crystal	space group	case	theory	remark	result	experimental value
orthorhombic Ca2SnO4	Pbam	biaxially strained by +3% in the (001) plane	HSE06+BSE	-	refractive index at 589 nm including excitonic effects 2.031	-
tetragonal CSn4	I4_1/amd	-	DFT-r2SCAN	-	volumetric mass density 6.049 g/cm3; average nearest-neighbor distance 2.503 Å; a-axis length 4.153 Å; lattice constant c 31.00 Å; average distance from the Sn site to the atoms in its nearest-neighbour shell 2.628 Å	-
triclinic C4H8N10O8	P-1	-	BLYP+D3	-	mean atomic volume 9.3 Å^3/atom	volume = 9.79 Å³/atom (296 K, diffraction)
tetragonal VNi5Cu2	I4/mmm	biaxially strained by +1.2% in the (001) plane	OFR2	-	density of states within about 0.2 eV of the Fermi energy 0.694 states/eV per atom	-
orthorhombic Cs2BaTe2	Ibam	lattice fixed to that of Cs2PbTe2	DFT-r2SCAN	-	hole effective mass (harmonic mean over directions) 1.182 m0	-
orthorhombic Ba3ZnAlSn2	Imm2	-	BEEF-vdW	-	E_form -0.52 eV atom⁻¹	-
orthorhombic CoB	Pnma	strained +4.5% in shear between [100] and [010]	DFT-r2SCAN	-	strain energy 8.441 meV per atom; shearing stress 7.969 GPa	-
Pb4CdS3Se2	I4/mmm	-	rSCAN	-	mean atomic volume 26.7 Å^3/atom	-
hexagonal LiAl2B6	P6/mmm	-	DFT-PBEsol	without LO-TO splitting	top zone-centre optical mode 911 cm⁻¹	-
tetragonal BaLaMnO4	I4mm	-	DFT-r2SCAN	-	density of states within about 0.2 eV of the Fermi energy 0.136 states/eV per atom; DOS spin polarization near EF 100 %; largest local magnetic moment (spin contribution) 3.748 μ_B	-
Ta3W2Mo3	Immm	+2.4% uniaxial strain along [010]	EAM (force field)	-	strain energy 8.252 meV per atom; uniaxial normal stress (compression negative) 6.712 GPa	-
monoclinic SnGa4O7	Pc	-	DFT-r2SCAN	-	E_form -1.82 eV atom⁻¹	-
tetragonal BiAsS4	I-4	-	DFT-PBEsol	-	lowest q = 0 optical phonon frequency ν_opt (minus sign if imaginary) 38.37 cm⁻¹	-
tetragonal CO2	P4_2/mnm	initial structure: P42/mnm	DFT (LDA)	doubtful: it includes the strain energy of another functional's geometry	E_form -1.41 eV atom⁻¹	-
rhombohedral Ba2OsBiO6	R-3	-	MACE-MPA-0 (machine-learned potential)	-	mean atomic volume 15.9 Å^3/atom	-
tetragonal WCuNi6	P4/mmm	-	PBEsol+SOC	-	density of states within about 0.2 eV of the Fermi energy 0.759 states/eV per atom	-
triclinic C4H4TlI3N2	P-1	under 2 GPa pressure	HSEsol	doubtful	conduction-band effective mass 1.09 m0	-
trigonal Mg2LaAs2	P-3m1	biaxially strained by +4.5% in the (0001) plane	mBEEF	doubtful	strain energy 31.76 meV per atom	-
rhombohedral Pd3In2Sn3	R-3m	-	WC	-	density of states within about 0.2 eV of the Fermi energy 0.364 states/eV per atom	-
hexagonal Ni3AuIn2	P6/mmm	-	PET-OMat-S (machine-learned potential)	-	mean atomic volume 17.2 Å^3/atom	-
trigonal CsRbPtC2	P3m1	-	DFT-r2SCAN	-	mean atomic volume 27.9 Å^3/atom	-
orthorhombic PdAu5In2	Pmm2	-	r²SCAN-L	-	calculated energy gap 0.00 eV	-
tetragonal Fe7Ni	I4/mmm	-	SevenNet-0 (machine-learned potential)	-	bulk modulus B0 104 GPa	-
tetragonal HfPd2In	P4/mmm	uniaxially strained by -1.5% along [100]	DFT (LDA)	-	density of states within about 0.2 eV of the Fermi energy 0.499 states/eV per atom; average Fermi velocity 4.193 10⁵ m/s; strain energy 1.098 meV per atom; uniaxial normal stress (compression negative) -1.134 GPa	-